When BiCuRb2Cl6 [No. 123] is calculated with PET-MAD-S 1.6 (machine-learned potential), the formation energy from the elements is -1.44 eV/atom. We ran WC on paraelectric lithium niobate (remark: doubtful: it includes the strain energy of another functional's geometry) and found that its formation energy from the elements is -2.62 eV/atom. Experiment gives LiNbO3 (rhombohedral, R3c) a formation enthalpy of -1342 kJ/mol, or -2.782 eV/atom (powder, 298 K, oxide melt solution calorimetry with thermochemical cycle). When strontium aluminum tantalate [No. 123] is calculated with DFT (PBEsol) (remark: doubtful: it includes the strain energy of another functional's geometry), the formation energy from the elements is -3.09 eV/atom. We ran optB88-vdW on Ni4GeSi3 [No. 6] (remark: doubtful: it includes the strain energy of another functional's geometry) and found that its formation energy from the elements is -0.34 eV/atom. When TaHf2S5Se [No. 156] is calculated with DFT (PBE) (remark: doubtful: it includes the strain energy of another functional's geometry), the formation energy from the elements is -1.39 eV/atom. When calcium stannate [No. 99] is calculated with DFT-LDA, the formation energy from the elements is -2.43 eV/atom. When Si2SnGeO8 [Cmm2] is calculated with DFT (PBEsol), the formation energy from the elements is -2.22 eV/atom. When Ru2W3Si10 [No. 12] is calculated with DFT (PBE), the formation energy from the elements is -0.30 eV/atom. We ran PET-OMat-S (machine-learned potential) on VGaS2Se2 [No. 6] (remark: doubtful: it includes the strain energy of another functional's geometry) and found that its formation energy from the elements is -0.48 eV/atom. We ran r2SCAN meta-GGA on Pt2FeCr [No. 123] (remark: doubtful: it includes the strain energy of another functional's geometry) and found that its formation energy from the elements is -0.31 eV/atom. We ran r²SCAN+rVV10 on Hg4SSeTe2 [Pm] (remark: doubtful: it includes the strain energy of another functional's geometry) and found that its formation energy from the elements is -0.15 eV/atom. We ran SCAN on Y4P2Te3 [No. 215] (remark: doubtful: it includes the strain energy of another functional's geometry) and found that its formation energy from the elements is -0.96 eV/atom. When ZrHf2Cr3N6 [No. 38] is calculated with r2SCAN meta-GGA (remark: doubtful: it includes the strain energy of another functional's geometry), the formation energy from the elements is -1.39 eV/atom. We ran r2SCAN meta-GGA on InAu2Sb [P-6m2] (remark: doubtful: it includes the strain energy of another functional's geometry) and found that its formation energy from the elements is -0.17 eV/atom. We ran SevenNet-l3i5 (machine-learned potential) on Ni2AuIn3 [Cccm] and found that its formation energy from the elements is -0.16 eV/atom. When AlScYN3 [No. 38] is calculated with DFT (PBEsol), the formation energy from the elements is -1.49 eV/atom. When MoTiN2 [No. 164] is calculated with r2SCAN meta-GGA (remark: doubtful: it includes the strain energy of another functional's geometry), the formation energy from the elements is -1.14 eV/atom. We ran DFT (PBEsol) on IrZnSr3O6 [No. 167] and found that its formation energy from the elements is -2.13 eV/atom. We ran DFT (PBE) on GeSi3O8 [No. 5] and found that its formation energy from the elements is -2.36 eV/atom. We ran DFT (PBEsol) on InAl3O6 [No. 7] and found that its formation energy from the elements is -2.68 eV/atom. When Li2TaNbO6 [P4/mmm] is calculated with r²SCAN+rVV10 (remark: doubtful: it includes the strain energy of another functional's geometry), the formation energy from the elements is -2.76 eV/atom. When Sb4S3Te3 [No. 12] is calculated with PET-OMAD-S (machine-learned potential) (remark: doubtful: it includes the strain energy of another functional's geometry), the formation energy from the elements is -0.15 eV/atom. When BiTlTeSe [No. 12] is calculated with AM05, the formation energy from the elements is -0.38 eV/atom. When cubic lead hafnate [No. 221] (initialized in Pm-3m symmetry) is calculated with DFT-LDA, the formation energy from the elements is -2.89 eV/atom. When Co12ZnAl3 [P4/mmm] is calculated with DFT (PBE), the formation energy from the elements is -0.11 eV/atom. We ran DFT (PBE) on AlAuMn2 [No. 123] and found that its formation energy from the elements is -0.09 eV/atom. When WSeTe [No. 187] is calculated with rev-vdW-DF2, the formation energy from the elements is -0.27 eV/atom. When Cu2ZnPbS4 [Pmn21] is calculated with DFT (PBEsol), the formation energy from the elements is -0.38 eV/atom. When AgLiF3 [No. 161] is calculated with DFT (PBEsol) (remark: doubtful: it includes the strain energy of another functional's geometry), the formation energy from the elements is -1.78 eV/atom. When Zr2TiSe6 [P-3m1] is calculated with DFT-LDA, the formation energy from the elements is -1.04 eV/atom. We ran PET-OMAD-S (machine-learned potential) on Nb3AsP2 [Cm] (Cm order with 42% unlike pairs) and found that its formation energy from the elements is -0.98 eV/atom. We ran DFT (PBE) on HgGeO3 [No. 12] (remark: doubtful: it includes the strain energy of another functional's geometry) and found that its formation energy from the elements is -0.90 eV/atom.